Simulation summary

| compound | symmetry | system | method | remark | result | lab value |
|---|---|---|---|---|---|---|
| gamma-TeO2 | P212121 | - | revTPSS | - | theoretical largest spacing between adjacent energy levels near the Fermi level 3.159 eV; theoretical energy of the lowest unoccupied state relative to the highest occupied state 3.159 eV | TeO2 (amorphous): optical gap 3.79 eV (bulk glass) |
| MgZn5Se2Te4 | P3m1 | neutral Se-on-Te antisite (site 4 of 4), 36-atom cell | GGA-PBEsol | - | theoretical largest spacing between adjacent energy levels near the Fermi level 0.683 eV; theoretical energy of the lowest unoccupied state relative to the highest occupied state 0.683 eV | - |
| Cu2CdSiS4 | No. 31 | antimony atom occupying a silicon lattice site (Sb_{Si}), 1-in-4 replacement | r2SCAN0 | doubtful | theoretical largest spacing between adjacent energy levels near the Fermi level 1.605 eV | undoped Cu2CdSiS4 (wurtz-stannite, Pmn21): band gap 2.45 eV (300 K, indirect) |
| orthorhombic PbZrO3 | - | gallium atom occupying a lead lattice site (Ga_{Pb}) (8-fold site), 1-in-8 replacement | HSE06 hybrid DFT | - | theoretical largest spacing between adjacent energy levels near the Fermi level 1.760 eV; theoretical energy of the lowest unoccupied state relative to the highest occupied state 1.760 eV; total spin moment ms of the cell 1 μB; highest spin moment of any atom 0.186 μB | - |
| TlSe-type In0.5Ga0.5Te | - | - | HSE06 hybrid DFT | - | theoretical largest spacing between adjacent energy levels near the Fermi level 0.200 eV; theoretical energy of the lowest unoccupied state relative to the highest occupied state 0.200 eV | - |
| orthorhombic FeSi2 | - | - | r2SCAN meta-GGA | - | theoretical largest spacing between adjacent energy levels near the Fermi level 0.947 eV; theoretical energy of the lowest unoccupied state relative to the highest occupied state 0.947 eV | band gap 0.83 eV (β, single crystal, indirect, p-type, extrapolated to 0 K, exciton binding energy of 12.6 meV assumed, optical absorption) |
| Bi4Se3O4 | Amm2 | Sn substituting for Bi (site 1 of 3), 25% Sn | vdW-DF3-opt2 | - | theoretical largest spacing between adjacent energy levels near the Fermi level 0.341 eV; theoretical energy of the lowest unoccupied state relative to the highest occupied state 0.000 eV | - |
| Ba2CdSe2F2 | No. 115 | oxygen atom occupying a fluorine lattice site (O_{F}) (site 1 of 2), 1-in-8 replacement | HSE06 hybrid DFT | - | theoretical largest spacing between adjacent energy levels near the Fermi level 2.846 eV; theoretical energy of the lowest unoccupied state relative to the highest occupied state 0.000 eV | - |
| n = 2 Ruddlesden–Popper Sr3Ti2O7 | - | hafnium atom occupying a strontium lattice site (Hf_{Sr}) (9-fold site), 16.7% Hf substitution | DD-r2SCANH | doubtful: the moment doesn't fit the electron count, so bands are partly filled on this k-mesh | theoretical largest spacing between adjacent energy levels near the Fermi level 3.307 eV; theoretical energy of the lowest unoccupied state relative to the highest occupied state 0.000 eV; total spin moment ms of the cell 1.5 μB; highest spin moment of any atom 0.710 μB | undoped Sr3Ti2O7 (I4/mmm): optical gap 3.22 eV (taken as an indirect gap, at an unstated temperature, by photocurrent spectroscopy) |
| Ag3PS4 | Pmn21 | - | DD-PBE0 | - | theoretical largest spacing between adjacent energy levels near the Fermi level 2.213 eV; theoretical energy of the lowest unoccupied state relative to the highest occupied state 2.213 eV | band gap 2.43 eV (powder, diffuse reflectance) |
| CuInHf2O6 | No. 146 | neutral indium-on-hafnium antisite (In_{Hf}) (site 1 of 2), 40 atoms per supercell | HSE06+D3(BJ) | - | theoretical largest spacing between adjacent energy levels near the Fermi level 2.131 eV; theoretical energy of the lowest unoccupied state relative to the highest occupied state 0.099 eV; highest spin moment of any atom 0.283 μB | - |
| InBiO4 | No. 13 | nitrogen atom occupying an oxygen lattice site (N_{O}) (next to 2 Bi and 1 In), 1-in-16 replacement | r2SCAN50 | - | theoretical largest spacing between adjacent energy levels near the Fermi level 3.574 eV; theoretical energy of the lowest unoccupied state relative to the highest occupied state 3.574 eV; total spin moment ms of the cell 1 μB; highest spin moment of any atom 0.729 μB | - |
| stannite Cu2ZnSiTe4 | I-42m | - | B1WC | - | theoretical largest spacing between adjacent energy levels near the Fermi level 1.101 eV; theoretical energy of the lowest unoccupied state relative to the highest occupied state 1.101 eV | band gap 1.47 eV (stannite, 300 K, direct) |
| ScAgP2O7 | No. 5 | neutral copper at an interstitial site (Cu_{i}), 33 atoms per supercell | Hartree-Fock | doubtful: a missing or small moment may come from starting with too little spin, or none | theoretical largest spacing between adjacent energy levels near the Fermi level 9.559 eV; theoretical energy of the lowest unoccupied state relative to the highest occupied state 0.000 eV | - |
| LiRuBi2O6 | P21/c | Sn substituting for Bi, 1 in 8 | r2SCAN meta-GGA | not the ground state | theoretical largest spacing between adjacent energy levels near the Fermi level 0.263 eV; theoretical energy of the lowest unoccupied state relative to the highest occupied state 0.263 eV | - |
| GaAlS3 | No. 155 | - | DFT-LDA | - | theoretical largest spacing between adjacent energy levels near the Fermi level 1.215 eV; theoretical energy of the lowest unoccupied state relative to the highest occupied state 1.215 eV | - |